hexagonal TiHf4AlC2 (space group P-6m2) by PBEsol => electronic density of states near the Fermi level (within about 0.2 eV) 0.401 states/eV per atom, GH 96.87 GPa, Young's modulus (Voigt–Reuss–Hill average) 236.3 GPa, elastic stiffness c11 284.8 GPa, elastic stiffness c12 88.82 GPa, elastic stiffness c13 64.74 GPa
trigonal YScAlN3 (space group P3m1), +1.6% uniaxial strain along [1-100] by HSE06 => calculated band gap 1.35 eV
orthorhombic nickel carbodiimide (NiCN2) (space group Cmcm) by PBEsol => atomic volume 9.2 Å^3/atom [measured: NiCN2 (P63/mmc): volume 9.98 Å³/atom (293 K, diffraction)]
tetragonal Li2PtH4 (space group I4/mmm) by HSE06 => calculated minimum direct band gap 3.318 eV
tetragonal BaCaAg2Te2F2 (space group P4mm), on the lattice of BaSrAg2Te2F2 by HSE06 => calculated band gap 2.07 eV
rhombohedral TiTa4 (space group R-3m), -3.6% biaxial strain in the (0001) plane by HISS => electronic density of states near the Fermi level (within about 0.2 eV) 0.995 states/eV per atom, energy difference ΔE with respect to the unstrained lattice 60.93 meV/atom, average in-plane stress (tensile positive) -15.60 GPa
rhombohedral ScVN2 (space group R-3m), on the lattice of ScTiN2 by r2SCAN (remark: without LO-TO splitting) => highest optical phonon frequency at Γ 617 cm^-1
orthorhombic NiAsSe (space group Pmn21) by SevenNet-l3i5 (machine-learned potential) => frequency of the lowest Γ-point optical mode (negative values denote imaginary frequencies) 93.22 cm^-1
CaAgAsO4 (space group Cmcm) by r2SCAN+D3(BJ)-ATM => E_form -1.86 eV atom⁻¹
Fe5SiAs (space group P4/mmm), -1% biaxial strain in the (001) plane by HSE06 => magnetization M 1.92 μ_B/atom
trigonal Pt4S2Se5Te (space group P3m1), +0.5% biaxial strain in the (0001) plane by HSE06+D3(BJ) (remark: doubtful: it relaxed to a cell whose proportions differ from the given one's by over 8%) => electronic density of states near the Fermi level (within about 0.4 eV) 0.209 states/eV per atom, energy difference ΔE with respect to the unstrained lattice 0.614 meV/atom, average in-plane stress (tensile positive) 1.064 GPa
Pt4S3Se3Te2 (space group P3m1) by rVV10 => atomic volume 22.8 Å^3/atom